Calculated properties

Calculations on Ga4AlP2N2Sb in Imm2 with r2SCAN+SOC (remark: doubtful: it includes the strain energy of another functional's geometry) yield a formation enthalpy of -0.33 eV atom⁻¹. Calculations on cubic SiC2N4 in Pn-3m (external pressure of 4 GPa) with DFT (PBEsol) yield an εs of 4.7. Calculations on rock-salt CaO in Fm-3m (external pressure of 4 GPa) with r2SCAN meta-GGA (remark: without LO-TO splitting) yield an ω_max(Γ) of 307 1/cm. Measurements on CaO (Fm-3m) at ambient pressure find a highest zone-centre phonon of 311 cm⁻¹. Calculations on tetragonal TiNbMoSi in P4mm with PBEsol+DMFT yield a largest long-lived d-shell local moment in the paramagnetic state of 0.139 μ_B, a maximum instantaneous local moment of a d shell of 1.729 μ_B and a quasiparticle mass renormalisation of 1.119. Calculations on trigonal LiTiTe2 in P-3m1 with GAM yield a net magnetization of 0.25 μB per atom. With PBE0, we obtain for Ba2CdF6 in Immm a calculated band gap of 7.57 eV. Calculations on hexagonal Ba2PdAuP2 in P-6m2 with DFT-LDA (remark: doubtful: the average over energy may be far from the value at the Fermi level itself, and can even change the other way) yield a mean density of states in a window of roughly ±0.2 eV centred on EF of 0.225 states/eV per atom. With r2SCAN meta-GGA, we obtain for cubic Cs2AgGaCl6 in Fm-3m an average volume per atom of 27.0 Å3/atom. With DFT (PBEsol), we obtain for trigonal CaMg2Sb2 in P-3m1 (+2% biaxial strain parallel to (0001)) a lattice constant a of 4.736 Å, a c-axis length of 7.364 Å, a ρ_calc of 3.857 g/cc, a mean nearest-neighbour distance of 2.958 Å, a shortest Ca–neighbor distance in the first coordination shell of 3.259 Å and a maximum first-shell bond length around calcium of 3.259 Å. As measured, unstrained CaMg2Sb2 (Al2CaSi2 type, P-3m1) has a density of 3.95 g/cm³ (direct density measurement). As measured, unstrained CaMg2Sb2 (CaAl2Si2 type, trigonal, P-3m1) has a = 4.66, c = 7.58 Å (literature diffraction). Calculations on tetragonal W5Cu in P4/mmm with r2SCAN meta-GGA yield a phonon-limited in-plane resistivity ρab at room temperature of 29.34 micro-ohm cm, an e-ph resistivity at room temperature (I ∥ c) of 22.79 micro-ohm cm, an electron-phonon coupling strength λ of 0.459 and a mean free path of electrons at room temperature of 6.611 nm. Calculations on tetragonal CoNi2Cu in P4/mmm with HSE06 hybrid DFT yield a formation enthalpy of -0.01 eV atom⁻¹. Calculations on monoclinic Sn2PbSiO8 in C2/m with mTASK yield a hole eff. mass (directional harmonic avg.) of 1.644 m_e. With rVV10, we obtain for monoclinic In2Ga2SSe3 in Pm (-2% biaxial strain parallel to (001)) a lowest optical-branch frequency at the BZ center (negative for an imaginary mode) of 45.42 1/cm. With r2SCAN+SOC, we obtain for InAu2Sb in R-3m (+0.8% uniaxial strain along [1-100]) an average volume per atom of 22.7 Å3/atom. With r2SCAN meta-GGA, we obtain for cubic Cs2SrZnBr6 in Fm-3m (remark: doubtful) a hole eff. mass (directional harmonic avg.) of 1.375 m_e. Calculations on rhombohedral Eu2CuZn in R3m with rVV10 yield a ρ_calc of 6.392 g/cc, a mean nearest-neighbour distance of 2.825 Å, a lattice constant a of 4.347 Å, a c-axis length of 20.61 Å and a ⟨d⟩ from the Eu site to its 6 NNs of 3.151 Å.